compound; symmetry; case; functional; result; observed
monoclinic ordered Hf0.25Ti0.75O2; No. 6; -; DFT (LDA); "calculated maximum bandgap in the neighbourhood of the Fermi energy 3.013 eV; calculated E_LUMO − E_HOMO 3.013 eV"; -
monoclinic AlIn4AsP4; No. 8; Al_In× (site 3 of 4), 30-atom host supercell; HSE06@PBE; "calculated maximum bandgap in the neighbourhood of the Fermi energy 1.222 eV; calculated E_LUMO − E_HOMO 1.222 eV"; -
BiSb3Se4Te2; -; I_Se (site 4 of 4) in a sheet, 1 out of 8; hybrid DFT (HSE06); "calculated maximum bandgap in the neighbourhood of the Fermi energy 1.039 eV; calculated E_LUMO − E_HOMO 0.000 eV"; -
6H-ZnS; -; Ag_Zn (site 2 of 3), 1 out of 18; HSE06+D3(BJ); "calculated maximum bandgap in the neighbourhood of the Fermi energy 2.960 eV; calculated E_LUMO − E_HOMO 0.000 eV"; undoped ZnS (6H, P63mc): band gap 3.84 eV
α-PbO2-type GeO2; -; H_i×, 24-atom host supercell; PBE+D3(BJ); "calculated maximum bandgap in the neighbourhood of the Fermi energy 1.900 eV; calculated E_LUMO − E_HOMO 0.000 eV"; undoped GeO2 (rutile, P42/mnm): band gap 4.68 eV (10 K, optical absorption)
trigonal indium gallium aluminum nitride (In2Ga3AlN6); No. 156; V_N× (site 1 of 6), 48-atom host supercell; hybrid DFT (HSE06); "calculated maximum bandgap in the neighbourhood of the Fermi energy 1.144 eV; calculated E_LUMO − E_HOMO 0.000 eV; largest atomic spin magnetic moment 0.029 μ_B"; -
cubic SrZrO3; Pm-3m; N substituting for O, 16.7% N; hybrid DFT (HSE06); "calculated maximum bandgap in the neighbourhood of the Fermi energy 2.314 eV; calculated E_LUMO − E_HOMO 0.000 eV; total spin moment ms of the cell 1 μ_B; largest atomic spin magnetic moment 0.569 μ_B"; -
orthorhombic sodium silver fluoride (Na3Ag2F5); No. 71; -; AM05; "calculated maximum bandgap in the neighbourhood of the Fermi energy 1.026 eV; calculated E_LUMO − E_HOMO 1.026 eV"; -